DFT results

orthorhombic CuPdRhZr [#47] | r2SCAN meta-GGA | heat of formation -0.67 eV/atom
cubic triuranium silicide | PBEsol+SOC (remark: doubtful: it includes the strain energy of another functional's geometry) | heat of formation -0.22 eV/atom [expt.: U3Si (I4/mcm): formation enthalpy = -100 kJ/mol (fluorine bomb calorimetry)]
tetragonal GaKSe2 [#122] | r2SCAN meta-GGA | heat of formation -1.09 eV/atom
rhombohedral In2ScBN4 [#160] | DFT (PBEsol) | heat of formation -0.30 eV/atom
Sr2InBi5 [I4/mmm] | HSE06 hybrid DFT | heat of formation -0.46 eV/atom
monoclinic SnHgAg2S2Te2 [#5] | PET-MAD-S 1.6 (machine-learned potential) | heat of formation -0.24 eV/atom
rhombohedral In6O [#166] | DFT-LDA (remark: doubtful: it includes the strain energy of another functional's geometry) | heat of formation -0.18 eV/atom
tetragonal CdK2SiSe4 [#121] | WC | heat of formation -0.72 eV/atom
tetragonal Na3SeO4F [#140] | DFT (PBEsol) | heat of formation -1.63 eV/atom
SrCaTe4 [P4/nbm] | r2SCAN meta-GGA | heat of formation -1.28 eV/atom
hexagonal Co2B (dicobalt boride) [#194] | MACE-MPA-0 (machine-learned potential) | heat of formation -0.08 eV/atom
orthorhombic Pb3S4 [#55] | r2SCAN meta-GGA | heat of formation -0.44 eV/atom
tetragonal NiOsSc2 [#123] | OFR2 | heat of formation -0.51 eV/atom
hexagonal V2Lu [#191] | DFT (PBEsol) | heat of formation 0.43 eV/atom
monoclinic Pt2Zr2TiHfSi6 [#8] | r2SCAN meta-GGA (remark: doubtful: it includes the strain energy of another functional's geometry) | heat of formation -0.61 eV/atom
Ca2LuAu7P3 [I-4m2] | HSE06 hybrid DFT | heat of formation -0.54 eV/atom
rhombohedral InZnRh4Sc2 [#166] | rev-vdW-DF2 (remark: doubtful: it includes the strain energy of another functional's geometry) | heat of formation -0.79 eV/atom
orthorhombic Au6TiHf3 [#38] | PET-OMat-S (machine-learned potential) | heat of formation -0.50 eV/atom
trigonal Sn2S3Te [#156] | RPA@r²SCAN | heat of formation -0.42 eV/atom
monoclinic MoLi2Na2O4 [#12] | N12 (remark: doubtful: it includes the strain energy of another functional's geometry) | heat of formation -1.67 eV/atom
BaAg2Sn3 [P6/mmm] | RPA@r²SCAN | heat of formation -0.28 eV/atom
tetragonal SnGaAuSe4 [#82] | MACE-MPA-0 (machine-learned potential) | heat of formation -0.36 eV/atom
trigonal Zn2SrTe3 [#164] | HSE06 hybrid DFT (remark: doubtful: it includes the strain energy of another functional's geometry) | heat of formation -0.73 eV/atom
monoclinic Cu2Co [#11] | r2SCAN meta-GGA (remark: not the ground state; doubtful: it includes the strain energy of another functional's geometry) | heat of formation 0.21 eV/atom